Calculated properties

a learned potential, quasi-harmonic to first order, on a structure that the potential relaxed and DFT didn't gives SmLuCuCoO6 (R3) a MLIP-predicted c-axis CTE at 300 K of 7.3 ppm/°C.
rev-vdW-DF2 predicts that HgSbF3 (R3m) has a volume per atom of 21.9 Å³ per atom.
HSE predicts that RbBa2LuS4 (Cmmm) has a theoretical Eg of 3.06 eV.
r²SCAN gives Li2AlBS4 (I-4) a 1/α at 30.4 nm (TDDFT) of 291.9 nm, a 1/α at 58.4 nm (TDDFT) of 19.3 nm, a reflectivity at 30.4 nm (TDDFT) of 0.22 %, a reflectivity at 58.4 nm (TDDFT) of 9.3 % and an α⁻¹(30.4 nm)/α⁻¹(58.4 nm) of 15.1.
r²SCAN, at 0 K, by one route gives K3Ta3V2O14 (P31m) a Psp of 55.6 μC cm⁻².
r²SCAN predicts that Tl5Se3 (I4/mcm) has a formation energy per atom of -0.41 eV/atom.
r²SCAN+rVV10 with independent particles and r²SCAN+rVV10's gap, at long wavelengths predicts that demicheleite-(Br) (BiSBr) has a Δn(ω→0) in the IPA of 0.274 and an independent-particle refractive index in the long-wavelength limit of 2.91.
DD-r²SCANH with spin-orbit coupling gives InO(OH) (Pmn21) a theoretical Eg of 4.80 eV. Measurements on InO(OH) (Pmn21) find an optical gap of 3.7 eV (at an unstated temperature, by diffuse reflectance, on a powder).